Benchmark for BaZn2As2 (Pnma)

Volume
- expt.: 23.19 Å³/atom (diffraction)
- calculated, PET-OMat-S (machine-learned potential): 23.96 Å³/atom
- calculated, HSE06+D3: 22.06 Å³/atom
- calculated, PET-OMAD-S+D3(BJ) (machine-learned potential): 21.54 Å³/atom
- calculated, DFT-LDA: 21.71 Å³/atom